{"formula": "AlTa5C6", "sg": "No. 164", "xc": "PBEsol", "DOS within ~0.4 eV of E_F [states/eV per atom]": 0.277}
{"formula": "W2Mo2Se3STe4", "case": "sheet, +1% biaxial strain in its plane", "xc": "HSE06@PBE", "remark": "doubtful", "conduction band minimum below the vacuum level [eV]": 4.03}
{"formula": "Li2NbBiO6", "sg": "No. 148", "case": "+1.5% isotropic strain within the (0001) plane", "xc": "PBE", "electron effective mass m* [m0]": 0.73}
{"formula": "hexagonal WO3", "sg": "P6/mmm", "case": "-3% biaxial strain in the (10-10) plane", "xc": "PBEsol", "unit-cell edge length c [Å]": 3.694, "density [g/cc]": 6.724, "average nearest-neighbor distance [Å]": 1.870, "shortest O–neighbor distance in the first coordination shell [Å]": 1.847, "distance from oxygen to the furthest atom in its first coordination sphere [Å]": 1.909, "out-of-plane strain ε_⊥ for the (10-10) orientation [%]": 0.997, "observed": "unstrained WO3 (P21/c): density = 7.16 g/cm³; unstrained WO3 (P6/mmm): a = 7.298, c = 3.899 Å (diffraction)"}